DFT results

1. As1 Bi1 La6 O12 (R-3): r2SCAN meta-GGA formation energy -3.0 eV per atom
2. Al1 Cd2 Cu1 Se4 (I-42m): MS0 calculated smallest direct gap 0.898 eV
3. ordered Mg₀.₅Cd₀.₂₅Zn₀.₂₅O (P-4m2): r2SCAN meta-GGA average κL at 300 K 23.01 W/(m K), basal-plane (⊥ c) lattice thermal conductivity at T = 300 K 28.96 W/(m K), c-axis phonon thermal conductivity κph at T = 300 K 11.12 W/(m K), average lattice thermal conductivity of the isotopically pure crystal at 300 K 24.56 W/(m K)
4. Ag1 Cu7 (Fm-3m): r²SCAN-L near-Fermi-level density of states (DOS, window half-width ≈ 0.2 eV) 0.312 states/eV per atom
5. PtTa2S3Se3 (P3m1): rVV10 calculated band-gap energy 0.0 eV
6. Ta1 W3 (P4/nmm): SevenNet-0 (machine-learned potential) G_VRH 29.88 GPa, Hill Young's modulus EH 86.31 GPa, elastic tensor component C11 321.6 GPa, elastic tensor component C12 245.8 GPa, elastic tensor component C13 226.1 GPa, elastic tensor component C33 296.4 GPa
7. hexagonal MnCoGe, +3% uniaxial strain along [11-20]: HSE06 hybrid DFT magnetic moment per atom 1.6 μB/atom; vs lab value: MnCoGe (hexagonal Ni2In-type, P63/mmc): saturation moment per atom = 0.9267 μB (literature measurement)
8. YNi3Zn2 (P6/mmm): SevenNet-l3i5 (machine-learned potential) volume 15 Å3/atom
9. Cs1 Rb1 S1 (R-3m): vdW-DF electron effective mass m* 0.37 m_0
10. LaPd2Pt2Ag (Imm2): r2SCAN meta-GGA near-Fermi-level density of states (DOS, window half-width ≈ 0.2 eV) 0.748 states/eV per atom, G_VRH 53.17 GPa, Hill Young's modulus EH 142.4 GPa, Poisson's ratio (Voigt–Reuss–Hill average) 0.339, longitudinal acoustic velocity (polycrystalline average) 4.141 km/s, vt (polycrystal) 2.043 km/s
11. Cs2PdF3Cl (Amm2): r2SCAN meta-GGA formation energy -2.2 eV per atom
12. ordered CaLaAgSe₀.₅S₂.₅ (Cm): r2SCAN meta-GGA (remark: doubtful) relative permittivity εr (electronic contribution, averaged over directions) 6.269, directionally averaged long-wavelength refractive index 2.504
13. ordered Cs₂ZnSn₀.₅Si₀.₅ (Amm2): SCAN (remark: doubtful: it includes the strain energy of another functional's geometry) formation energy -0.2 eV per atom
14. S3 Sn2 Te3 Zr1 (P3m1): rVV10 (remark: without LO-TO splitting) highest-frequency Γ mode without LO–TO splitting 289 cm-1
15. Fe2 Y1 Zn1 (R3m): PET-OMat-S (machine-learned potential) minimum optical phonon frequency ω_min at the Γ point (imaginary modes negative) 108.0 cm-1
16. Na2BrCl (P4/nmm), 2 + 2 superlattice: HSE06+BSE n_BSE(589 nm) 1.861
17. RbCoSe2 (I-4m2): r2SCAN meta-GGA (remark: doubtful) average vF 3.301 10⁵ m/s
18. Fr6Te2SeS (P3): HSE06 hybrid DFT volume 51 Å3/atom
19. Ba1 Mg3 Se4 (P6₃/mmc): DFT (PBEsol) minimum optical phonon frequency ω_min at the Γ point (imaginary modes negative) 31.84 cm-1, relative permittivity εr (electronic contribution, averaged over directions) 6.845, directionally averaged long-wavelength refractive index 2.616
20. Co2 Pd1 Sn4 (R-3m): HSE03 calculated band-gap energy 0.0 eV
21. ordered Mg₀.₅Zn₀.₅Te (P-4m2): WC calculated smallest direct gap 1.532 eV
22. LiScRhP (F-43m): HSE06 hybrid DFT electron effective mass m* 0.34 m_0
23. Cd1 F2 I2 Rb2 (I4/mmm), -1.5% biaxial strain in the (001) plane: r2SCAN meta-GGA minimum optical phonon frequency ω_min at the Γ point (imaginary modes negative) 40.85 cm-1, relative permittivity εr (electronic contribution, averaged over directions) 3.146, directionally averaged long-wavelength refractive index 1.774, optical birefringence (extraordinary minus ordinary) 0.138
24. Ag1 C4 N4 Ni1 (Cmcm): DFT-LDA largest local spin magnetic moment μ_spin 0.000 Bohr magnetons
25. ordered Ga₀.₇₅Al₀.₂₅Sb (Amm2), +2.4% uniaxial strain along [001], other dimensions held: PET-OMAD-S (machine-learned potential) minimum optical phonon frequency ω_min at the Γ point (imaginary modes negative) 43.09 cm-1
26. Cu1 K1 Se1 (P6₃/mmc): r2SCAN meta-GGA volume 24 Å3/atom; vs lab value: volume = 24.06 Å³/atom (diffraction)
27. Br1 Ca2 H3 (P-3m1): BEEF-vdW volume 16 Å3/atom
28. Ti2Ru4IrAl3 (P4mm): DFT (PBEsol) formation energy -0.8 eV per atom
29. Hf1 Si1 V1 (P4/nmm): DFT (PBEsol) intrinsic resistivity at 300 K 17 uOhm cm
30. Ta2NbRu (P4/mmm), -2.25% biaxial strain in the (100) plane: PET-OMAD-S (machine-learned potential) (remark: without LO-TO splitting) highest-frequency Γ mode without LO–TO splitting 256 cm-1
31. Ge1 Ta1 (I4₁/amd): HSE06 hybrid DFT near-Fermi-level density of states (DOS, window half-width ≈ 0.2 eV) 0.570 states/eV per atom, average vF 5.706 10⁵ m/s
32. Hf1 S4 Se2 Sn2 (Cm), +2.4% biaxial strain in the (001) plane, other dimensions held: r²SCAN+D3(BJ) minimum optical phonon frequency ω_min at the Γ point (imaginary modes negative) 44.22 cm-1